DFT results

crystal & space group & system & method & volume [Å³ per atom] & experimental value \\
\hline
Ni2In3 & P-3m1, trigonal & - & r2SCAN+rVV10 & 17.4 & volume 17.65 Å³/atom (diffraction) \\
HgPbSe2 & Pmc21, orthorhombic & - & DFT (PBEsol) & 32.2 & - \\
GaAl2As3 & I-4m2 & -2% uniaxial strain along [001] & DFT (r2SCAN) & 22.7 & - \\
L12 MnPt3 & Pm-3m, cubic & - & r2SCAN+rVV10 & 14.8 & volume 14.83 Å³/atom (diffraction) \\
FeRhCoSi & F-43m, cubic & - & r2SCAN+rVV10 & 12.1 & - \\
ordered AuSeBr0.25Cl0.75 & P1, triclinic & - & rVV10 & 27.5 & - \\
Ge2W & I4/mmm, tetragonal & - & rev-vdW-DF2 & 15.6 & - \\
Ba2ZrPbO6 & Fm-3m, cubic & +1% uniaxial deformation along [111] & PET-MAD-S 1.6 (machine-learned potential) & 15.4 & - \\
Ba2LaZrO6 & C2/m, monoclinic & at 4 GPa & DFT (r2SCAN) & 16.3 & - \\
ordered Mg0.5Zn0.5Hf0.25Zr1.75 & I4mm, tetragonal & - & DFT (PBEsol) & 21.0 & - \\
CdGa2SnAs4 & I-42m & - & DFT (PBEsol) & 25.2 & - \\
Fe3PtCo2 & Cmmm, orthorhombic & - & DFT (PBEsol) & 11.7 & - \\